Computed values

compound; symmetry; case; theory; volume [Å³/atom]; experiment
tetragonal NiO; P4₂/mmc, no. 131; uniaxial [100] strain of +2%; rigid-ion Morse (force field); 12.0; unstrained NiO (Fm-3m): volume = 9.12 Å³/atom (diffraction)